{"compound": "β-AgMgSb", "method": "PET-OMat-S (machine-learned potential)", "average volume per atom [A^3/atom]": 22.8, "observed": "AgMgSb (I-4c2): volume = 22.27 Å³/atom (diffraction)"}